According to HSE06, the BaSrO2(11-20) surface (space group No. 187) (thickness t = 5.5 Å) has a computed direct gap Eg,dir of 1.724 eV.

According to HSE06, the point defect Sb_Hf in cubic hafnium(IV) nitride (space group No. 220) (1 of 12 replaced) (remark: doubtful: it includes the strain energy of another functional's geometry) has a substitution energy of 7.93 eV.

According to PBEsol, the point defect Ge_Te^{0} (3-fold site) in SnGe4Se3Te2 (space group No. 1) (30-site supercell) has a mean outward relaxation of the nearest neighbours around the defect of -0.280 Å and a maximum host-atom displacement of 0.289 Å.

At the v2-sregTM level, a (110) thin film of MoCr (thickness ≈ 10 Å, W substituted for the outermost Cr) shows an electron work function of 5.05 eV.

At the MGGAC level, the point defect Ba_i^{0} in BaTl2Cr2O8 (space group No. 166) (26-site supercell) shows a computed max. energy gap near EF of 0.814 eV and a computed electronic gap between occupied and empty levels of 0.000 eV.

At the r2SCAN level, the point defect C_i^{0} in Ge7Si5C2 (space group No. 160) (42-site supercell) shows a mean density of states in a window of roughly ±0.4 eV centred on EF of 0.153 states/eV per atom.

At the r2SCAN level, HgZnSSe (space group No. 160) shows a length of lattice vector a of 4.054 Å, a unit-cell parameter c of 20.46 Å, a mass density of 6.452 g/cm^3, an avg. NN distance rNN of 2.455 Å and a shortest interatomic distance of 2.430 Å.

According to DD-r2SCANH, the point defect Cu_Mg in magnesium acetylide (space group No. 136) (1 of 16 replaced) has a computed max. energy gap near EF of 4.109 eV, a computed electronic gap between occupied and empty levels of 4.109 eV, a net μ_spin per cell of 1 μ_B and a maximum site-projected spin moment of 0.680 μ_B.

At the HSE06 level, Ba2SiO2S2 (space group No. 11) shows a shortest interatomic distance of 1.624 Å.

According to PBEsol+D3, Al5GaN5P (space group No. 146) (remark: doubtful: it includes the strain energy of another functional's geometry) has an enthalpy of formation of -1.23 eV per atom.

At the LDA level, the (110) surface of Nb2Ti3C5 (space group C2/m) (8.7 Å film) shows a mean density of states in a window of roughly ±0.2 eV centred on EF of 0.329 states/eV per atom.

According to r2SCAN+SOC, the point defect Va_Zr^{0} (next to 6 N) in Zr8Ge2C3N3 (space group No. 164) (48-atom cell, μi = μi(pure element)) has a ΔEf of 3.21 eV.

At the PBEsol level, the point defect S_P in YPt3P (space group No. 6) (1 of 6 replaced) shows a substitution energy of 1.23 eV.

At the PBEsol+D3(BJ) level, the point defect Va_In^{0} (site 2 of 4) in In4Al3P6As (space group No. 160) (42-atom cell, μi = μi(pure element)) (remark: doubtful: it includes the strain energy of another functional's geometry) shows a ΔEf of 4.32 eV.

At the HSE06 level, the Rh2MoO6(001) surface (space group No. 136) (thickness t = 18.0 Å) shows a valence band maximum below the vacuum level of 4.30 eV.

At the PBEsol level, Hf2Ni (space group No. 140) shows a volume per atom of 17.2 A^3/atom. Experiment gives it a volume of 17.95 Å³/atom (diffraction).

According to HISS, the point defect Zn_Ag in Ni2AgIn3 (space group No. 65) (1 of 6 replaced) has a mean density of states in a window of roughly ±0.4 eV centred on EF of 0.280 states/eV per atom.

According to r2SCAN+SOC, a neutral Hg vacancy (next to 4 Te) in HgZn2SeTe2 (space group P3m1) (36-atom cell, from the pure elements) has a ΔEf of 1.07 eV.

According to PBEsol, the point defect Cd_V in VTaO4 (space group No. 119) (1 of 5 replaced) has a substitution energy of 2.44 eV.

According to SevenNet-l3i5+D3(BJ) (machine-learned potential), Rb4KF5 (space group I4/mmm) has a bulk modulus B of 27 GPa.

According to r2SCAN, the point defect Bi_V (site 3 of 3) in Ba2V3O9 (space group No. 4) (1 of 6 replaced) has a computed max. energy gap near EF of 1.380 eV and a computed electronic gap between occupied and empty levels of 1.380 eV.

According to rVV10, the point defect Co_Ni in NiS6F2 (space group No. 12) (1 of 4 replaced) (remark: not the ground state) has a net μ_spin per cell of 9 μ_B and a maximum site-projected spin moment of 2.519 μ_B.

According to HSE06, Se substituting for N in Yb2CN2O2 (space group P-3m1) (1 in 8) has a mean density of states in a window of roughly ±0.4 eV centred on EF of 0.777 states/eV per atom.

At the HSE12s level, the YSc2Al6(10-10) surface (space group No. 191) (thickness t = 20.1 Å) (remark: doubtful: it includes the strain energy of another functional's geometry) shows an E_surf of 1.30 J m⁻².